Computed values

Formula; Symmetry; System; Functional; Remark; Result; experiment
ScAl6BP8; P3m1; -; MGGAC; -; harmonic average of the effective mass of holes over crystal directions 0.497 m_e; -
InPtU; P-62m; -; SevenNet-l3i5 (machine-learned potential); -; volume 22.0 Å³/atom; -
C4H5N3O2; P1; at 4 GPa; HSE06+D3; -; "unit-cell edge length a 3.633 Å; lattice constant b 5.406 Å; c-axis length 5.961 Å; ρ 1.868 g/cc; mean nearest-neighbor separation 1.167 Å; min. C–1NN distance 1.076 Å"; C4H5N3O2 (P1): a = 3.898, b = 5.723, c = 6.267 Å (single crystal, 104.8 K, single-crystal X-ray diffraction, on the paper's own axes)
Ru2NiAgAl6; Amm2; -; HSE; -; formation energy -0.58 eV per atom; -
Sr2Lu2O5; P4/mmm; -; WC; -; formation energy -3.31 eV per atom; -
Pd5Pt; P-62m; -; HSE; -; formation energy 0.03 eV per atom; -
Ba2FeO6Ru; P4/mmm; P4/mmm order with 33% unlike pairs; PET-OMat-S (machine-learned potential); -; relative energy vs. Fm-3m ordering 45.69 meV atom⁻¹; -
HfGeN2O; I4mm; -; GGA-PBEsol; doubtful: the gap is so narrow that the bands may be crossed or inverted; calculated band gap 0.08 eV; -
CuNiO2; C2/m; spins parallel; GGA-PBEsol; -; volume 9.3 Å³/atom; -
Au6CsFrSe4; C2/m; +0.8% biaxial strain in the (010) plane; r²SCAN; doubtful: it relaxed to a cell whose proportions differ from the given one's by over 8%; calculated Eg (direct) 2.294 eV; -
Cd3Se2Sn2Te3; C2/m; +1.5% biaxial strain in the (001) plane; HSE; -; "electronic density of states near the Fermi level (within about 0.2 eV) 0.032 states/eV per atom; elastic strain energy 2.735 meV atom⁻¹; half-trace of the in-plane stress tensor (compression negative) 1.008 GPa"; -
Al6Te2Se3S; P3m1; +2% biaxial strain in the (0001) plane; HSEsol; -; "calculated Eg (direct) 2.009 eV; harmonic average of the effective mass of holes over crystal directions 0.551 m_e"; -
Hg2Se4Si; I-42m; -; SG4; -; calculated band gap 0.82 eV; -
S7SnZn6; R3m; -; GGA-PBEsol; doubtful: the gap is so narrow that the bands may be inverted; electron band mass 0.88 m_e; -
Ag2MgMnO4; P2/m; -; r²SCAN; -; "harmonic average of the effective mass of holes over crystal directions 0.813 m_e; maximum local spin moment 2.682 μB"; -
BiPbRb; P6_3mc; -; MVS; -; harmonic average of the effective mass of holes over crystal directions 0.295 m_e; -
AgFe2Ni4Pt; P4/mmm; -; MACE-MPA-0 (machine-learned potential); -; "elastic constant C44 117.7 GPa; Poisson's ratio (Hill) 0.306; vL (polycrystal) 5.283 km/s; transverse sound velocity vt of the polycrystalline aggregate 2.793 km/s; Debye temperature from elastic constants 398.2 K"; -
FeCu2Al4; R-3m; -; optB88-vdW; doubtful: it includes the strain energy of another functional's geometry; formation energy -0.26 eV per atom; -
MgCd2HgS4; I-42m; +0.8% uniaxial strain along [100]; r²SCAN; -; "harmonic average of the effective mass of holes over crystal directions 0.484 m_e; median photon energy hν for optical transitions 6.089 eV; elastic strain energy 0.128 meV atom⁻¹; uniaxial tensile stress (negative in compression) 0.223 GPa"; -
Pt2S2Se4Sn; P3m1; +2.4% uniaxial strain along [1-100]; TASK; doubtful: the average over energy may be far from the value at the Fermi level itself, and can even change the other way; electronic density of states near the Fermi level (within about 0.2 eV) 0.075 states/eV per atom; -
Sn2Zn2SeTe3; P3m1; -; SevenNet-0+D3(BJ) (machine-learned potential); -; formation energy -0.30 eV per atom; -
Eu2O3; P-3m1; on the lattice of Lu2O3; PBEsol+SOC; -; net magnetic moment μ 2.38 μ_B/atom; -
Ir2Rh2Y3Zr; P4mm; -; GGA-PBEsol; -; electronic density of states near the Fermi level (within about 0.2 eV) 0.502 states/eV per atom; -
Au2Cu7Sn3; P3m1; -; GGA-PBEsol; -; formation energy 0.04 eV per atom; -